CdHgMg₄S₆ (P3m1, #156); r2SCAN; reciprocal of the direction-averaged inverse hole effective mass: 0.517 m₀
Cs₂BaSn₂Te₄ (C2/m, #12); r2SCAN; electron effective mass: 0.28 m₀
Sc₄PAsBi₂ (P2/m, #10), [010]–[001] shear strain: +5.4%; r2SCAN; average nearest-neighbor distance ⟨dNN⟩: 2.751 Å; distance from phosphorus to the closest atom in its first coordination shell: 2.679 Å; longest P–X distance (X = first-shell neighbor): 2.731 Å
molybdic oxide-II (P2₁/m, #11); rVV10; theoretical band-gap energy: 1.86 eV [lab value: MoO3 (orthorhombic layered, Pnma): band gap = 3.0 eV]